## SrCe2Au6Ge6 (Fmmm, no. 69)
PBEsol results
volume: 20.3 Å³ per atom

## Co5Cu2 (Immm, no. 71)
SevenNet-0 (machine-learned potential) results
volume: 11.1 Å³ per atom

## ordered In0.4Ga0.4Al0.2As0.6Sb0.4 (Cm, no. 8)
PBEsol results
volume: 27.2 Å³ per atom

## La2Ru4Al3InB2 (I4mm)
PET-MAD-S 1.6 (machine-learned potential) results
volume: 17.1 Å³ per atom

## ZnGa2SiAs4 (I-42m, no. 121)
r²SCAN results
volume: 22.1 Å³ per atom

## AgAu4In (C2, no. 5)
r²SCAN results
volume: 18.1 Å³ per atom

## KAuC2 (P4/mmm, no. 123)
HSE06 results
volume: 24.3 Å³ per atom

## ordered Cs0.5Na0.5MgBi (P4mm, no. 99)
PET-MAD-S 1.6+D3(BJ) (machine-learned potential) results
volume: 34.7 Å³ per atom

## CsPbCl2Br (P4/mbm, no. 127)
MACE-MPA-0 (machine-learned potential) results
volume: 38.2 Å³ per atom

## Hf4ZnInC2 (P-6m2, no. 187)
PBEsol results
volume: 16.6 Å³ per atom

## cubic cadmium(II) selenide (F-43m, no. 216)
Stillinger-Weber (force field) results
volume: 27.7 Å³ per atom
measured: CdSe (P63mc): volume = 28.05 Å³/atom (diffraction)

## Na2NiSe2 (Cmc21)
PBEsol results
volume: 20.9 Å³ per atom

## YNp3H8 (Pm-3m)
r²SCAN results
remark: doubtful: the cells may be in different spin or electronic states, so their differences needn't come from the stated change
volume: 12.6 Å³ per atom

## PtGeTe (Pca21)
PET-MAD-S 1.6 (machine-learned potential) results
volume: 20.9 Å³ per atom

## Ir4CuAl2Ga (Fmm2, no. 42)
HSE06 results
volume: 13.3 Å³ per atom

## Sc4TaP4N (Immm)
PBEsol results
volume: 16.1 Å³ per atom

## BeCd4S5 (I-4, no. 82)
PBEsol results
volume: 22.1 Å³ per atom

## AuTe2Cl (Cm)
r²SCAN results
volume: 29.0 Å³ per atom
measured: AuTe2Cl (Cmcm): volume = 26.16 Å³/atom (diffraction)

## Nb3Mo13 (Pm-3m, no. 221)
HISS results
volume: 15.7 Å³ per atom

## LaScPt2 (P4/mmm, no. 123)
PET-MAD-S 1.6 (machine-learned potential) results
volume: 20.7 Å³ per atom

## CaPtSi (P21/c)
PET-MAD-S 1.6 (machine-learned potential) results
volume: 20.2 Å³ per atom

## ScNiPt3Au (R3m)
r²SCAN results
volume: 16.0 Å³ per atom

## Ce2N2Se (P-3m1, no. 164)
PBEsol results
volume: 18.1 Å³ per atom

## ordered Ti4Al0.5Ga2.5 (C2/m, no. 12)
PBEsol results
volume: 15.3 Å³ per atom

## Co5NiAl6 (P2/m)
r²SCAN results
volume: 11.3 Å³ per atom

## Ba2RhNi (R3m, no. 160)
PBEsol results
volume: 32.6 Å³ per atom

## Co4RhNiAl6 (Imm2, no. 44)
HSE06 results
remark: doubtful
volume: 12.1 Å³ per atom

## Ti4NiZn (P4/mmm, no. 123)
PET-OMat-S (machine-learned potential) results
volume: 15.5 Å³ per atom

## BaIrPtS2O4 (C2, no. 5)
SevenNet-0 (machine-learned potential) results
volume: 17.9 Å³ per atom

## Ag2GaS3 (Cc)
r²SCAN+D4 results
volume: 21.6 Å³ per atom

## NaHf3O6 (Cm, no. 8)
SevenNet-0 (machine-learned potential) results
volume: 12.9 Å³ per atom

## ScNiAl (P-62m, no. 189)
MACE-MPA-0 (machine-learned potential) results
volume: 16.0 Å³ per atom